DFT results

1. MgHfTiO5 (Amm2): PBEsol lattice constant a 10.18 Å, unit-cell parameter b 3.856 Å, unit-cell parameter c 9.995 Å, crystal density 5.596 g/cc, mean nearest-neighbour distance 1.953 Å, shortest Ti–X distance (X in the first shell) 1.800 Å
2. CuGa5Se8 (P-42m), [110] axis strained uniaxially by -2.4%: PBEsol lattice constant a 5.377 Å, unit-cell parameter c 11.20 Å, crystal density 5.357 g/cc, mean nearest-neighbour distance 2.410 Å, shortest Se–X distance (X in the first shell) 2.390 Å, distance from Se to its farthest first-shell neighbor 2.485 Å
3. MoW2S9 (Cmmm): PBEsol lattice constant a 9.032 Å, unit-cell parameter b 15.64 Å, unit-cell parameter c 4.634 Å, crystal density 3.817 g/cc, mean nearest-neighbour distance 2.320 Å, shortest W–X distance (X in the first shell) 2.316 Å
4. ilmenite-type zinc tin trioxide (R-3), biaxially strained by +0.5% in the (0001) plane: PBEsol lattice constant a 5.342 Å, unit-cell parameter c 13.98 Å, crystal density 6.695 g/cc, mean nearest-neighbour distance 2.037 Å, shortest Sn–X distance (X in the first shell) 2.054 Å, distance from Sn to its farthest first-shell neighbor 2.131 Å; vs experimental value: unstrained ZnSnO3 (R-3): a = 5.284, c = 14.091 Å (powder, X-ray diffraction)
5. InAl2N3 (P3m1): PBE lattice constant a 3.254 Å, unit-cell parameter c 8.083 Å, crystal density 4.721 g/cc, mean nearest-neighbour distance 1.935 Å, shortest Al–X distance (X in the first shell) 1.870 Å, distance from Al to its farthest first-shell neighbor 1.973 Å
6. WCrO6 (P4/mmm), biaxially strained by -2% in the (001) plane: r²SCAN lattice constant a 5.126 Å, unit-cell parameter c 3.759 Å, crystal density 5.579 g/cc, mean nearest-neighbour distance 1.803 Å, shortest W–X distance (X in the first shell) 1.865 Å, distance from W to its farthest first-shell neighbor 1.880 Å
7. PdNi3Ge2Si2 (Pm), [100] axis strained uniaxially by -1%: PBE lattice constant a 5.344 Å, unit-cell parameter b 3.461 Å, unit-cell parameter c 5.919 Å, crystal density 7.340 g/cc, mean nearest-neighbour distance 2.347 Å, shortest Ni–X distance (X in the first shell) 2.312 Å
8. ZrSiC2 (Cm), pressure: 3 GPa: PBE lattice constant a 27.06 Å, unit-cell parameter b 3.230 Å, unit-cell parameter c 5.528 Å, crystal density 4.927 g/cc, mean nearest-neighbour distance 1.986 Å, shortest Si–X distance (X in the first shell) 1.798 Å
9. ordered Hf0.5Zr0.5TaTe4 (P2/m): r²SCAN+D3(BJ) lattice constant a 6.633 Å, unit-cell parameter b 3.832 Å, unit-cell parameter c 13.56 Å, crystal density 7.960 g/cc, mean nearest-neighbour distance 2.834 Å, interaxial angle β in the conventional cell 90.12 degrees
10. ordered AlTa0.5Nb0.5N2O (P1), biaxially strained by +1% in the (001) plane: PBE lattice constant a 5.506 Å, unit-cell parameter b 5.892 Å, unit-cell parameter c 5.798 Å, crystal density 4.132 g/cc, mean nearest-neighbour distance 1.841 Å, shortest Al–X distance (X in the first shell) 1.773 Å
11. PbSnSeTe (P4/mmm), [110] axis strained uniaxially by +2%: LDA lattice constant a 4.405 Å, unit-cell parameter c 6.132 Å, crystal density 7.433 g/cc, mean nearest-neighbour distance 3.066 Å, shortest Se–X distance (X in the first shell) 3.066 Å, distance from Se to its farthest first-shell neighbor 3.146 Å
12. ordered In0.25Ga0.75N (P3m1), biaxially strained by +1% in the (0001) plane: PBE lattice constant a 3.338 Å, unit-cell parameter c 10.78 Å, crystal density 6.066 g/cc, mean nearest-neighbour distance 1.990 Å, shortest N–X distance (X in the first shell) 1.949 Å, distance from N to its farthest first-shell neighbor 2.202 Å